Simulation summary

1. CaF2-type CoSi2, biaxially strained by +2.4% in the (001) plane: GFN1-xTB (tight binding) lowest q = 0 optical phonon frequency ν_opt (minus sign if imaginary) 266.0 cm^-1
2. rhombohedral ordered Mg0.5Zn0.5O (R3m), biaxially strained by +3% in the (0001) plane: GGA-PBE lowest q = 0 optical phonon frequency ν_opt (minus sign if imaginary) 127.4 cm^-1, ⟨ε∞⟩ 3.953
3. rock-salt TiN (Fm-3m), -1.5% biaxial strain in the (001) plane: GGA-PBE V/N 9.4 Å3/atom [experiment: unstrained TiN (Fm-3m): volume 9.51 Å³/atom (diffraction)]
4. trigonal LaGd3S6 (P3m1): r²SCAN+rVV10 directionally averaged hole effective mass (harmonic mean) 0.432 mₑ, maximum spin magnetic moment on a single atom 6.962 μ_B
5. orthorhombic CoNiGeSi (Pmm2): optB86b-vdW (remark: doubtful: it relaxed to a cell whose proportions differ from the given one's by over 8%) V/N 12.1 Å3/atom
6. orthorhombic Cu3Co5 (Pmm2): EAM (force field) bulk modulus 152 GPa
7. rhombohedral TiMoCN (R3m): GGA-PBE electronic density of states near the Fermi level (within about 0.2 eV) 0.399 states/eV per atom, average Fermi velocity 5.133 10⁵ m/s
8. orthorhombic ordered Cd0.8Zn0.2Te (Imm2), biaxially strained by -3% in the (001) plane: r²SCAN strain energy per atom 9.406 meV atom⁻¹, mean in-plane stress σ∥ (positive = tensile) -1.462 GPa